{"formula": "Zn5S4Te", "sg": "I-4m2", "xc": "PBE0-1/3", "theoretical smallest valence-to-conduction band gap at the same k-point [eV]": 3.404, "shear modulus (VRH average) [GPa]": 32.40, "modulus of elasticity (Hill average) [GPa]": 84.31, "c11 [GPa]": 124.6, "c12 [GPa]": 32.64, "c13 [GPa]": 56.86}
{"formula": "BaMgZn", "sg": "P4/nmm", "xc": "DFT-HSE06", "remark": "doubtful: the average over energy may be far from the value at the Fermi level itself, and can even change the other way", "average DOS within approximately ±0.2 eV of the Fermi level [states/eV per atom]": 0.593}
{"formula": "ScAgZnAl", "sg": "F-43m", "xc": "DFT (LDA)", "average DOS within approximately ±0.2 eV of the Fermi level [states/eV per atom]": 0.297, "Fermi-surface average of vF [10⁵ m/s]": 7.929}
{"formula": "MoNbW2C2", "sg": "Pm", "xc": "DFT-PBEsol", "lowest optical phonon frequency at Γ (imaginary shown as negative) [1/cm]": 137.4, "λ": 0.380, "electron mean free path at room temperature [nm]": 8.158}
{"formula": "BaAu2SnO2Se2", "sg": "C2", "xc": "MACE-MPA-0 (machine-learned potential)", "remark": "doubtful: it relaxed to a cell whose proportions differ from the given one's by over 8%", "cell volume per atom [Å3/atom]": 26.0}
{"formula": "Al3PAs2", "sg": "Imm2", "case": "(001) plane strained biaxially by -3%", "xc": "TASK", "theoretical band gap [eV]": 2.06}
{"formula": "fluorite CaF2", "case": "[110]–[001] shear strain: +3.38%", "xc": "DFT-r2SCAN", "static relative permittivity": 7.2, "experiment": "unstrained CaF2 (fluorite, Fm-3m): static permittivity = 6.81"}
{"formula": "TaC", "sg": "P-62m", "case": "at the lattice parameters of TaN", "xc": "PET-OMat-S (machine-learned potential)", "lowest optical phonon frequency at Γ (imaginary shown as negative) [1/cm]": 119.6}
{"formula": "SnHf2SiO8", "sg": "Cmmm", "case": "at the lattice parameters of SnGe2SiO8", "xc": "HISS+SOC", "theoretical smallest valence-to-conduction band gap at the same k-point [eV]": 5.130}
{"formula": "MgZnO2", "sg": "P-4m2", "case": "uniaxial strain ∥ [001]: -2%", "xc": "BLYP", "cell volume per atom [Å3/atom]": 12.7}
{"formula": "Ti4PtPd", "sg": "P4/mmm", "xc": "mBEEF", "cell volume per atom [Å3/atom]": 15.7}
{"formula": "antifluorite K2S", "xc": "WC", "cell volume per atom [Å3/atom]": 32.8, "experiment": "volume = 33.65 Å³/atom (diffraction)"}